DFT results

We ran r2SCAN on MoFeIr2 in P4/mmm (-2.4% [001] uniaxial strain) and found that its volume is 13.4 Å3/atom.
We ran WC on Pb2AlTaO6 in Fm-3m and found that its E_f is -2.26 eV per atom.
We ran TASK on ordered Sr0.5Ca0.5O in R-3m (biaxially strained by +2% in the (0001) plane, cell otherwise fixed) and found that its electron effective mass m* is 0.58 mₑ.
We ran MGGAC on Rb2InBiCl6 in Fm-3m and found that its calculated lowest direct bandgap is 1.575 eV.
When LiZnInSe3 in Cm is calculated with WC, the calculated lowest direct bandgap is 1.210 eV.
We ran SevenNet-0 (machine-learned potential) on RbLiCdSe2 in I-4m2 and found that its Voigt–Reuss–Hill shear modulus is 7.98 GPa, its modulus of elasticity (Hill average) is 20.72 GPa, its elastic tensor component C11 is 40.29 GPa, its elastic tensor component C12 is 9.32 GPa, its elastic tensor component C13 is 8.13 GPa and its elastic tensor component C33 is 25.84 GPa.
When Ba3Sc2Bi4 in C2/m is calculated with PBEsol, the E_f is -0.81 eV per atom.
We ran r²SCAN+SOC on LaErCu2Si2 in P-3m1 and found that its average DOS within approximately ±0.2 eV of the Fermi level is 0.489 states/eV per atom, its maximum spin magnetic moment on a single atom is 2.811 μB and its maximum absolute local orbital moment is 0.962 μB.
We ran r2SCAN on W5Rh in P4/mmm and found that its theoretical density is 18.07 g/cm^3, its average nearest-neighbor distance is 2.716 Å, its lattice parameter a is 3.175 Å, its unit cell dimension c is 9.319 Å and its first-shell ⟨d⟩ at the W site is 2.849 Å.
When V2CrSi6 in C222 (+3% biaxial strain parallel to (100)) is calculated with PBEsol, the average DOS within approximately ±0.2 eV of the Fermi level is 0.649 states/eV per atom, the strain-induced change in total energy is 30.36 meV per atom and the ⟨σ∥⟩ (tension positive) is 12.55 GPa.
When Fe3PtNi12 in P4/mmm is calculated with r2SCAN, the E_f is -0.11 eV per atom.
We ran PBEsol on FeCo2Ga in Fm-3m (at 3 GPa) and found that its volume is 11.2 Å3/atom. When FeCo2Ga (Fm-3m) at ambient pressure is measured, the volume is 11.80 Å³/atom (diffraction).
We ran PBEsol on Mg2NiCd in Fm-3m (at the lattice parameters of Mg2NiCu) and found that its magnetization M is 0.00 Bohr magnetons per atom.
When Ti6GaN in R-3 is calculated with rSCAN (remark: doubtful: it includes the strain energy of another functional's geometry), the E_f is -0.69 eV per atom.
We ran PBEsol on Zr4GaSiC2 in P-6m2 and found that its E_f is -0.83 eV per atom.
We ran PET-OMat-S (machine-learned potential) on C4H14I2CoN2O6 in P21/c and found that its volume is 12.9 Å3/atom.